DFT results

compound & space group & case & observed & method & remark & result \\
\hline
ordered In$_{0.5}$Ga$_{0.5}$P$_{0.5}$Sb$_{0.5}$ & P3m1, trigonal & (0001) plane strained biaxially by +0.5% & - & PBE & - & computed band gap 0.0 eV \\
PtNi2 & P-3m1 & - & - & PBE & - & lattice constant a 2.662 Å; lattice constant c 6.266 Å; density 13.49 g/cm³; mean distance to the nearest neighbour 2.523 Å \\
TiIrAl2 & I4/mmm & - & - & SevenNet-0 (machine-learned potential) & doubtful & bulk modulus 177 GPa \\
Al4ZrC4 & P-3m1 & +1% uniaxial strain along [1-100] & unstrained Al4ZrC4 (P-3m1): a = 3.325, c = 21.972 Å (X-ray powder diffraction) & r²SCAN & - & lattice constant a 3.363 Å; lattice constant c 21.96 Å; density 3.842 g/cm³; mean distance to the nearest neighbour 2.042 Å; shortest distance from Al to its first shell of neighbours 1.916 Å; longest distance from Al to its first shell of neighbours 2.195 Å \\
TaNbS$_{5}$ & Cm, monoclinic & - & - & PBEsol & - & formation energy -0.6 eV/atom \\
tetragonal WSi2 & I4/mmm & -1% biaxial strain in the (100) plane & - & PBEsol & - & lowest optical phonon at the zone centre (negative if imaginary) 269.0 cm⁻¹ \\
CsCl-type cesium iodide & - & pressure: 2 GPa & CsI (Pm-3m) at ambient pressure: volume = 47.62 Å³/atom (diffraction) & PBEsol+D3(BJ) & - & volume 39 Å³/atom \\
CsKGe2Br6 & Pm & - & - & PET-OMAD-S (machine-learned potential) & - & volume 34 Å³/atom \\
tetragonal strontium dicarbide & I4/mmm, tetragonal & +2% axial strain in the [001] direction & - & PBE & - & energy relative to the unstrained cell 3.118 meV/atom; uniaxial stress, positive in tension 2.976 GPa \\
SbGa3P3As & Cm & - & - & PBE & - & formation energy -0.1 eV/atom \\
AlCo3 & Pm-3m & - & - & PBE & - & density 7.417 g/cm³; mean distance to the nearest neighbour 2.527 Å; lattice constant a 3.573 Å; mean distance from the Al site to its 12 nearest neighbours 2.527 Å \\
PtGeSTe & R3m, rhombohedral & - & - & r²SCAN & - & volume 20 Å³/atom \\
Sr2BN2Cl & R-3m & - & Sr2BN2Cl (orthorhombic): density = 3.48 g/cm³ (X-ray density) & PBEsol & - & density 3.411 g/cm³; mean distance to the nearest neighbour 2.024 Å; lattice constant a 4.056 Å; lattice constant c 25.58 Å; mean distance from the Cl site to its 6 nearest neighbours 3.135 Å \\
ordered Ga$_{0.5}$Al$_{0.5}$P & Pmn2$_{1}$, orthorhombic & (001) plane strained biaxially by -3% & - & GFN1-xTB (tight binding) & - & volume 21 Å³/atom \\
ordered AlSe$_{0.5}$S$_{0.5}$ & P$\bar{6}$m2, hexagonal & - & - & LDA & - & bulk modulus 35 GPa \\
tetragonal LuYAl2O6 & P4/mmm, #123 & - & - & SevenNet-0 (machine-learned potential) & - & volume 10 Å³/atom \\
NiBrI & R3m, rhombohedral & (0001) plane strained biaxially by +1.5% & - & rev-vdW-DF2 & - & largest spin moment on one atom 1.238 μB; energy relative to the unstrained cell 3.140 meV/atom; mean in-plane stress, positive in tension 1.366 GPa \\
BiSbSe$_{3}$ & - & ultrathin sheet & - & PBEsol & - & ionization energy 5.6 eV \\
PbGeTi$_{2}$O$_{6}$ & P4/mmm, tetragonal & pressure: 5 GPa & - & PBEsol & doubtful & mean electron effective mass 0.62 m_e \\
Nb$_{4}$AlTe$_{8}$ & F$\bar{4}$3m, cubic & (111) plane strained biaxially by +3% & - & optB88-vdW & - & volume 29 Å³/atom \\
ordered Hf$_{0.5}$Ti$_{0.5}$IrSi$_{2}$ & Pm, monoclinic & (001) plane strained biaxially by +1% & - & PBEsol & - & lattice constant a 4.734 Å; lattice constant b 3.904 Å; lattice constant c 6.330 Å; density 10.27 g/cm³; mean distance to the nearest neighbour 2.434 Å; shortest distance from Si to its first shell of neighbours 2.406 Å \\
GaSbBr$_{6}$ & - & ultrathin sheet, biaxial in-plane strain ε = +3% & - & HSE06@PBE & - & ionization energy 7.4 eV \\
MgSn$_{5}$O$_{6}$ & P4mm, tetragonal & (001) plane strained biaxially by +1.5% & - & r²SCAN+D3(BJ) & - & hole mass (harmonic mean over directions) 1.417 m_e; energy relative to the unstrained cell 4.257 meV/atom; mean in-plane stress, positive in tension 2.730 GPa \\
ThPt2Ge2 & P4/nmm & +2% biaxial strain in the (001) plane, other dimensions held & - & r²SCAN & - & computed band gap 0.0 eV \\